HgCdO2 (space group C2/m) by DFT-r2SCAN → strongest infrared line 595 cm-1, strongest infrared line's intensity 1075 km/mol, total infrared intensity 1778 km/mol, highest polar longitudinal frequency 701 cm-1
Cs₂GeF₆ (cesium hexafluorogermanate) (space group Fm-3m, No. 225) by DFT-r2SCAN → electronic permittivity 2.02, ionic permittivity 3.00, refractive index 1.42, birefringence 0.000, reflectance below the gap 0.030, electronic polarisability 10.9 Å³ per formula unit
Ba₃YScS₆ (space group R-3c, No. 167), calculated at 600 K by r2SCAN+rVV10 → lattice thermal conductivity (a) 1.0 W/(m K), lattice thermal conductivity (b) 1.0 W/(m K), lattice thermal conductivity (c) 1.7 W/(m K)
RbPrSe₂ (space group R-3m, No. 166) by r2SCAN+rVV10 → volume 32.7 Å³ per atom; vs experiment: volume = 32.34 Å³/atom (153 K, diffraction)